Crystal & Symmetry & Case & Functional & Remark & Result & expt. \\
\hline
Ga8Se5S3 & P3m1 & - & r²SCAN+D3(BJ) & - & formation enthalpy -0.73 eV per atom & - \\
Cd2SSe & Pm & -0.5% uniaxial strain along [100] & PBEsol & - & me* 0.08 m0 & - \\
SrCaHfZrO6 & F-43m & - & MACE-MPA-0 (machine-learned potential) & - & volume per atom 14.3 A^3/atom & - \\
Al3Ga2P5 & R3m & - & PBEsol & - & formation enthalpy -0.51 eV per atom & - \\
CdZn5Te6 & C222 & - & PBE & doubtful: it includes the strain energy of another functional's geometry & formation enthalpy -0.27 eV per atom & - \\
PbGeAs2 & - & 2D slab, on the lattice of PbSiAs2 & PBEsol & - & calculated Eg 0.00 eV & - \\
Zn2SbBr & R3m & - & PBE+D3(BJ) & without LO-TO splitting & highest-frequency Γ mode without LO–TO splitting 224 cm⁻¹ & - \\
PtTe2 & - & 2D slab & PBEsol & - & a 3.967 Å; mean nearest-neighbour distance 2.673 Å; distance between the outermost atomic planes 2.756 Å; min. Pt–1NN distance 2.673 Å; d_max from Pt to its first coordination shell 2.673 Å & - \\
RbAlO2 & Fd-3m & +1.6% biaxial strain in the (001) plane & PBEsol & - & calculated Eg 3.26 eV & - \\
Pb2HfSnO6 & P4/mmm & at 15 GPa & PBEsol & - & volume per atom 12.7 A^3/atom & - \\
InAlSe3 & Cm & - & PBEsol & - & orientationally averaged effective hole mass (harmonic average) 0.699 m0 & - \\
NaLi2F3 & P2/m & - & PBE+D4 & doubtful: it includes the strain energy of another functional's geometry & formation enthalpy -2.86 eV per atom & - \\
Hf3Si3N8 & Pm & - & PET-OMat-S (machine-learned potential) & - & lowest optical phonon frequency at Γ (imaginary shown as negative) -60.04 cm⁻¹ & - \\
Ge3Si7 & Cm & +1% biaxial strain in the (100) plane & PBE & - & calculated Eg^dir 0.878 eV & - \\
Pd & - & - & LAK & - & volume per atom 16.4 A^3/atom & volume = 14.71 Å³/atom (diffraction) \\
Ti2SiGe & P-6m2 & - & LDA & doubtful & electronic DOS in a window of about ±0.2 eV centered on the Fermi energy 0.491 states/eV per atom & - \\
Sr2TiNbO6 & P4/mmm & +0.75% biaxial strain in the (001) plane & PBE & - & a 4.037 Å; c-axis lattice parameter 7.974 Å; crystal density 5.264 g/cm³; mean nearest-neighbour distance 2.153 Å; min. Ti–1NN distance 1.985 Å; d_max from Ti to its first coordination shell 2.019 Å & - \\
HfTaC2 & P-4m2 & +2% biaxial strain in the (100) plane, other dimensions held & PBEsol & - & electronic DOS in a window of about ±0.2 eV centered on the Fermi energy 0.341 states/eV per atom; avg. Fermi velocity vF 5.822 10⁵ m/s; ΔE vs. the undeformed cell 16.05 meV/atom; mean in-plane normal stress in the tension-positive convention 8.566 GPa & - \\
Cd2SnGeO6 & R3 & +0.5% biaxial strain in the (0001) plane & PBE & - & a 5.511 Å; c-axis lattice parameter 13.61 Å; crystal density 7.127 g/cm³; mean nearest-neighbour distance 2.018 Å; min. Ge–1NN distance 1.929 Å; d_max from Ge to its first coordination shell 1.973 Å & - \\
KLaTi2O6 & I-42m & +1.5% biaxial strain in the (001) plane & PET-OMat-S (machine-learned potential) & - & volume per atom 12.4 A^3/atom & - \\
In3As2Sb & I-4m2 & - & PET-MAD-S 1.6 (machine-learned potential) & - & formation enthalpy -0.32 eV per atom & - \\
BaAl2ZrO6 & R32 & - & MACE-MPA-0+D3(BJ) (machine-learned potential) & - & formation enthalpy -3.08 eV per atom & - \\
zinc-blende GaAs & F-43m & +1.5% biaxial strain in the (001) plane & PET-OMat-S (machine-learned potential) & - & volume per atom 24.2 A^3/atom & unstrained GaAs (F-43m): volume = 22.59 Å³/atom (diffraction) \\
In2AlSb3 & C222 & - & PET-OMat-S (machine-learned potential) & - & formation enthalpy -0.12 eV per atom & - \\
InPO4 & P3121 & +3% shear strain between [1-100] and [11-20] & SevenNet-l3i5 (machine-learned potential) & - & ΔE vs. the undeformed cell 0.395 meV/atom; shear stress 0.282 GPa & - \\
Ta3IrNi2 & Pmma & - & PBE & - & max. atomic spin moment ms 0.000 μB & - \\
Sr2PdHgO4 & P4/mmm & - & r2SCAN & - & calculated Eg 0.00 eV & - \\
Ba3ZrTi2O9 & Cmm2 & at 2.5 GPa & PBEsol & doubtful & orientationally averaged effective hole mass (harmonic average) 1.151 m0 & - \\
Pb2SeTe & R-3m & - & LDA & - & volume per atom 29.5 A^3/atom & - \\
MgZn2S2Se & P3m1 & - & SevenNet-l3i5 (machine-learned potential) & - & single-crystal elastic constant C44 16.32 GPa; isotropic Poisson ratio (VRH) 0.344; longitudinal wave speed cL in a polycrystal 4.904 km/s; transverse elastic wave velocity in the polycrystal 2.390 km/s; Debye temperature from elastic constants 284.0 K & - \\
Sc4InN5 & R-3m & -1% biaxial strain in the (0001) plane & PBE & - & orientationally averaged effective hole mass (harmonic average) 0.396 m0; ΔE vs. the undeformed cell 3.555 meV/atom; mean in-plane normal stress in the tension-positive convention -4.661 GPa & - \\
CsYO2 & P63/mmc & - & HSE06 & - & calculated Eg 4.25 eV & - \\